According to DFT (LDA), the (11-20) surface plane of In5P4As (R-3m) (d_slab = 3.9 Å) has a work function φ of 4.9 eV.
At the DFT-HSE06 level, the (101) surface plane of Y8InSe4 (yttrium indium selenide) (I4/m) (d_slab = 7.5 Å) shows an average DOS within approximately ±0.2 eV of the Fermi level of 0.513 states/eV per atom.
According to DFT-PBEsol, intermetallic TiCuAl2 (P1) has an average DOS within approximately ±0.4 eV of the Fermi level of 0.641 states/eV per atom.
According to DFT-r2SCAN, a substitutional carbon impurity at the boron site (C_B) in SrCaPt8B2 (strontium calcium platinum boride) (P6/mmm) (C doping level: 25%) has an average DOS within approximately ±0.4 eV of the Fermi level of 0.456 states/eV per atom.
At the DFT-PBEsol level, Ir substituting for Sn in Sr2SnO4 (Cmce) (1 in 4) shows a substitution energy of 3.4 eV.
According to MACE-MPA-0 (machine-learned potential), BaPtGe3 (barium platinum germanide) (Fmm2) has a volume of 22 Å³ per atom. In the lab, BaPtGe3 (I4mm) shows a volume of 21.31 Å³/atom (293 K, diffraction).
According to HSEsol, ScV2B6 (scandium vanadium boride) (P6/mmm) has an average DOS within approximately ±0.4 eV of the Fermi level of 0.250 states/eV per atom.
At the DFT-r2SCAN level, TaTiNb4Ge4 (tantalum titanium niobium germanide) (P4/m) shows an average DOS within approximately ±0.4 eV of the Fermi level of 0.474 states/eV per atom and an alloy formation enthalpy from the P4/mbm parent compounds TiNb2Ge2 and TaNb2Ge2 of -3.223 meV/atom.
According to DFT-r2SCAN, the (110) surface plane of intermetallic TiMnRhCo (F-43m) (d_slab = 6.3 Å) (remark: doubtful: it includes the strain energy of another functional's geometry) has a surface energy σ of 2.3 J m-2.
At the optB86b-vdW level, a neutral gallium-on-magnesium antisite defect (Ga_Mg) (13-fold site) in intermetallic Mg6CuGa2 (P-62m) (supercell size: 27 atoms) shows an average DOS within approximately ±0.4 eV of the Fermi level of 0.385 states/eV per atom.
According to SevenNet-l3i5 (machine-learned potential), CdHg3Zn2S6 (cadmium mercury zinc sulfide) (P3m1) has a bulk modulus of 55 GPa.
According to PET-OMat-S (machine-learned potential), the neutral carbon vacancy (V_C) (next to 1 Si and 3 Ti) in WTiSi3C5 (P3m1) (pure-element reservoirs, 40-atom supercell) has an energy of formation of 1.1 eV.
According to DFT-PBEsol, Bi3InO6 (R-3) has a calculated widest DOS gap near the Fermi level EF of 2.139 eV and a calculated HOMO-LUMO gap of 2.139 eV.
According to SCAN, Ga substituting for Sn (site 2 of 2) in CaLaRu2Sn2 (P4mm) (1 in 8) has an average DOS within approximately ±0.4 eV of the Fermi level of 0.494 states/eV per atom.
At the DFT-HSE06 level, BaTiO3 (barium titanium oxide) (C2221) (remark: doubtful: it includes the strain energy of another functional's geometry) shows an E_f of -3.3 eV atom⁻¹. In the lab, BaTiO3 (P4mm) shows a formation enthalpy of -1659.8 kJ/mol (298 K).
At the DFT (LDA) level, the (11-20) surface plane of ZnNbF6 (zinc niobium fluoride) (R-3) (d_slab = 10.5 Å) (remark: doubtful: it includes the strain energy of another functional's geometry) shows a surface energy σ of 0.7 J m-2.
At the TASK level, Pb2Ca2SbBiS (I4mm) shows a CBM effective mass of 0.41 m_0.
At the DFT-PBEsol level, a substitutional lithium impurity at the gold site (Li_Au) (site 2 of 3) in intermetallic La2Au4AgGa3 (C222) (substituted fraction x = 1/12) shows an average DOS within approximately ±0.4 eV of the Fermi level of 0.590 states/eV per atom.
According to HSEsol, the (010) surface of NiCu4Al2 (Cm) (5.4 Å film) has a calculated bandgap energy of 0.0 eV.
According to PBEsol+D3, the (100) surface plane of In4GaAs5 (indium gallium arsenide) (I-4) (d_slab = 19.0 Å) has a calculated bandgap energy of 0.7 eV. As measured, In0.8Ga0.2As (alloy, zinc blende, F-43m) has a band gap of 0.56 eV (film, 77 K, photoluminescence).
According to DFT-PBEsol, a (100) film of La2Ru2Ga2C (about 13 Å thick (on the ordered crystal's own axes), with Si for the outermost Ga) has an average DOS within approximately ±0.2 eV of the Fermi level of 0.750 states/eV per atom.
According to DFT-HSE06, the (010) surface plane of intermetallic La3Co2Ga3 (C2/m) (d_slab = 6.5 Å) has a work function φ of 3.3 eV.
According to DFT (LDA), ilmenite-type ZnGeO3 (R-3) has a calculated widest DOS gap near the Fermi level EF of 2.567 eV and a calculated HOMO-LUMO gap of 2.567 eV.
At the DFT-HSE06 level, intermetallic Mg4LaIr2 (P42/mnm) shows an average DOS within approximately ±0.4 eV of the Fermi level of 0.303 states/eV per atom.
At the PET-OMAD-S (machine-learned potential) level, the neutral magnesium vacancy (V_Mg) in intermetallic RbMg4Bi3 (P4/mmm) (pure-element reservoirs, 32-atom supercell) shows an energy of formation of 1.6 eV.
At the DFT-r2SCAN level, a neutral boron interstitial (B_i) in intermetallic IrAu2Zn5 (C2/m) (supercell size: 32 atoms) shows an average DOS within approximately ±0.4 eV of the Fermi level of 0.258 states/eV per atom.
At the HSE12s level, intermetallic HfZr5GaBi2 (Amm2) shows a calculated bandgap energy of 0.0 eV.
According to HISS, the (110) surface plane of intermetallic MgLa2Zn (P4/mmm) (d_slab = 10.7 Å) (remark: doubtful: it includes the strain energy of another functional's geometry) has a surface energy σ of 0.8 J m-2.
According to DFT (LDA), Ge substituting for In in UNi4In (F-43m) (1 in 4) has an average DOS within approximately ±0.4 eV of the Fermi level of 1.746 states/eV per atom and a maximum spin magnetic moment on a single atom of 0.002 μB.
According to r²SCAN+SOC, a neutral copper-on-gold antisite defect (Cu_Au) in intermetallic AuCu7 (Fm-3m) (supercell size: 32 atoms) has an average DOS within approximately ±0.4 eV of the Fermi level of 0.307 states/eV per atom.
At the MACE-MPA-0 (machine-learned potential) level, TiNbSi4 (titanium niobium silicide) (C2/m) shows an E_f of -0.5 eV atom⁻¹.
At the HISS+SOC level, the (010) surface plane of BiIn3S6 (bismuth indium sulfide) (P21/m) (d_slab = 5.8 Å) shows an ionisation energy of 6.4 eV.